We ran GW (G₀W₀@PBE) on yttrium niobate (P2/c) (ε_biax = +2% in the (010) plane) and found that its calculated band gap Eg is 5.03 eV. Experiment gives unstrained YNbO4 (C2/c) a band gap of 4.1 eV (powder, absorption edge and luminescence excitation). When In3PAsSb (Imm2) (+1.5% biaxial strain in the (001) plane, other dimensions held) is calculated with PBEsol+D3, the strain energy is 5.039 meV/atom and the average in-plane stress (σxx + σyy)/2 (tensile > 0) is 1.766 GPa. When Cd2Hg3S3Se2 (R3m) is calculated with PET-OMAD-S (machine-learned potential), the C44 is 11.29 GPa, the ν (Hill average) is 0.383, the polycrystalline longitudinal sound velocity is 3.294 km s⁻¹, the S-wave velocity of the polycrystalline material is 1.436 km s⁻¹ and the elastic-constant Debye temperature TD is 162.1 K. We ran r2SCAN on TiTaVSi6 (P2) (+1% biaxial strain in the (100) plane) and found that its lattice parameter along the a axis is 4.663 angstrom, its unit-cell parameter b is 6.543 angstrom, its unit cell dimension c is 4.735 angstrom, its mass per unit volume is 5.949 g/cm³, its mean distance to the closest neighbouring atom is 2.535 angstrom and its d_min(Si–first shell) is 2.505 angstrom. We ran PBEsol on ordered Ta0.25Nb0.75Se2 (P2/m) and found that its d_min(Nb–first shell) is 2.546 angstrom and its d_max from Nb to its first coordination shell is 2.604 angstrom. We ran MACE-MPA-0 (machine-learned potential) on ordered Si0.5Ge0.5 (P3m1) and found that its volume per atom is 21.8 A^3/atom. We ran MS2 on ordered Sc0.5Ga0.5N (P4/mmm) (P = 6 GPa) and found that its calculated band gap Eg is 0.00 eV. We ran PBE on Y2TaPO8 (Cm) and found that its mass per unit volume is 6.050 g/cm³, its mean distance to the closest neighbouring atom is 1.883 angstrom, its lattice parameter along the a axis is 14.69 angstrom, its unit-cell parameter b is 3.765 angstrom, its unit cell dimension c is 5.149 angstrom and its conventional unit cell angle β is 93.61 deg.